formula & space group & case & functional & remark & result & lab value \\
\hline
SiC & P$\bar{6}$m2, #187 & - & PBEsol & - & mean atomic volume 9.0 Å³ per atom & SiC (51-layer polytype, R3m): volume 10.34 Å³/atom (diffraction) \\
Rb3VO3F2 & Fmm2 & - & PBE+U & - & maximum site-projected spin moment 0.000 μB & - \\
TiVC$_{2}$ & R$\bar{3}$m, #166 & - & PBEsol & - & mean atomic volume 9.3 Å³ per atom & - \\
BeCd3O4 & I-42m & - & PET-OMat-S (machine-learned potential) & - & mean atomic volume 13.7 Å³ per atom & - \\
InScO$_{3}$ & R3m, #160 & - & HSE06 & - & calculated direct gap E$_{g}$,dir 3.841 eV & - \\
WO$_{3}$ & Cmcm, #63 & [001]–[100] shear strain: +4.5% & MACE-MPA-0 (machine-learned potential) & - & strain energy E$_{s}$ 5.694 meV atom⁻¹; τ 2.778 GPa & - \\
ordered Ca$_{3}$AsCl$_{1.5}$Br$_{1.5}$ & P$\bar{4}$m2, #115 & - & PET-OMAD-S (machine-learned potential) & - & shear modulus (VRH average) 25.08 GPa; polycrystalline Young's modulus (Hill) 61.92 GPa; single-crystal elastic constant C11 91.85 GPa; single-crystal elastic constant C12 12.07 GPa; single-crystal elastic constant C13 12.39 GPa; single-crystal elastic constant C33 92.34 GPa & - \\
ordered In$_{0.5}$GaAl$_{0.5}$O$_{3}$ & Cm, #8 & +1% uniaxial deformation along [010] & LDA & doubtful: it includes the strain energy of another functional's geometry & strain energy E$_{s}$ 1.641 meV atom⁻¹ & - \\
AlTiO3 & P3m1, #156 & in the AlYO3 lattice & MS2 & - & D(E) averaged from about 0.2 eV below to about 0.2 eV above E$_{F}$ 0.581 states/eV per atom; spin polarisation in the vicinity of the Fermi level 93.08 %; maximum site-projected spin moment 0.871 μB & - \\
PbZnBiCl & P-6m2 & -1% biaxial strain in the (0001) plane & rev-vdW-DF2 & - & strain along the (0001) plane normal 0.347 % & - \\
ordered Sn$_{0.5}$Ge$_{0.25}$Si$_{0.25}$ & Pmm2, #25 & - & GFN1-xTB (tight binding) & - & mean atomic volume 27.6 Å³ per atom & - \\
LaNi$_{2}$SnPb & I4mm, #107 & - & PBE & - & volumetric mass density 8.783 g cm⁻³; average nearest-neighbor distance ⟨d$_{NN}$⟩ 2.713 Å; unit cell dimension a 4.555 Å; unit cell dimension c 10.61 Å; avg. NN distance at the Pb site (4 neighbors) 2.602 Å & - \\
cubic CdS & F$\bar{4}$3m, #216 & +1% uniaxial deformation along [111] & SevenNet-l3i5 (machine-learned potential) & without LO-TO splitting & highest Γ-point phonon frequency 214 cm-1 & CdS (F-43m): highest zone-centre phonon 246 cm⁻¹ (film, 4.1 nm, 100 K, in situ resonant Raman) \\
Pb$_{2}$BiNbO$_{6}$ & Amm2, #38 & -3% biaxial strain parallel to (010) & mBJ & - & direction-averaged hole mass m$_{h}$ (harmonic mean) 0.772 m_0 & - \\
OsPAs & Pmn21 & at 4 GPa & MACE-MPA-0 (machine-learned potential) & - & mean atomic volume 15.7 Å³ per atom & - \\
Pr$_{2}$Cu$_{9}$Mn$_{3}$P$_{7}$ & Pm, #6 & - & PBE & - & mean atomic volume 14.6 Å³ per atom & Pr2Cu9Mn3P7 (P-6): volume 14.78 Å³/atom (173 K, diffraction) \\
LiCuB2C2 & P-3m1 & - & PBE & - & volumetric mass density 4.055 g cm⁻³; average nearest-neighbor distance ⟨d$_{NN}$⟩ 1.857 Å; unit cell dimension a 2.753 Å; unit cell dimension c 7.245 Å; avg. NN distance at the Cu site (18 neighbors) 2.562 Å & - \\
MgCd$_{3}$Zn$_{2}$S$_{6}$ & P3m1, #156 & +1% biaxial strain parallel to (0001) & HSE06@PBE & - & calculated energy gap 2.39 eV & - \\
NbWSe$_{3}$Te & P3m1, #156 & - & rev-vdW-DF2 & - & mean atomic volume 22.3 Å³ per atom & - \\
ordered Si$_{0.5}$Sn$_{0.5}$ & Fmmm, #69 & -3.6% biaxial strain parallel to (010) & PBEsol & - & strain energy E$_{s}$ 25.08 meV atom⁻¹; average of the two in-plane principal stresses (tension taken as positive) -3.721 GPa & - \\
cubic Ti$_{2}$C & - & - & PBE & - & bulk modulus K 141 GPa & - \\
BAs & P-6m2 & - & rev-vdW-DF2 & - & formation energy per atom 0.42 eV/atom & - \\
ordered PtIrGe$_{0.5}$Si$_{1.5}$ & Pm, #6 & - & MACE-MPA-0 (machine-learned potential) & - & shear modulus (VRH average) 80.63 GPa; polycrystalline Young's modulus (Hill) 213.6 GPa & - \\
SnSi$_{5}$C$_{6}$ & P3m1, #156 & - & PBEsol & - & bulk modulus K 201 GPa & - \\
ordered Ge$_{1.5}$Si$_{0.5}$C & P3m1, #156 & pressure: 4 GPa & GFN1-xTB (tight binding) & - & mean atomic volume 16.7 Å³ per atom & - \\
ordered PdSe$_{0.5}$Te$_{0.5}$ & P$\bar{6}$m2, #187 & -2% biaxial strain parallel to (0001) & r²SCAN & - & calculated energy gap 0.00 eV & - \\
cubic GeTe & Fm-3m & - & r²SCAN & - & mean atomic volume 26.7 Å³ per atom & volume 27.16 Å³/atom (diffraction) \\
Sc$_{5}$Ga$_{2}$N$_{7}$ & C2/m, #12 & - & PBEsol & - & mean atomic volume 10.7 Å³ per atom & - \\
AlB2-type HfB$_{2}$ & - & - & r²SCAN & - & volumetric mass density 11.24 g cm⁻³; average nearest-neighbor distance ⟨d$_{NN}$⟩ 2.042 Å; unit cell dimension a 3.133 Å; unit cell dimension c 3.478 Å; avg. NN distance at the Hf site (12 neighbors) 2.509 Å & density 11.2 g/cm³ (hexagonal, theoretical density), a = 3.142, c = 3.476 Å \\
ordered SnS$_{1.5}$Se$_{0.5}$ & P2/m, #10 & - & PBE+D3(BJ) & - & energy relative to the P21/m ordering 0.989 meV atom⁻¹ & - \\
rock-salt AgBr & - & - & PBEsol+D3(BJ) & - & bulk modulus K 61 GPa & bulk modulus 37.77 GPa (isothermal) \\
YbMn2Sb2 & P-3m1 & - & PBEsol & 4f moments left out & maximum site-projected spin moment 3.653 μB & ordered moment 3.6 μB (trigonal CaAl2Si2-type, for Mn, neutron diffraction) \\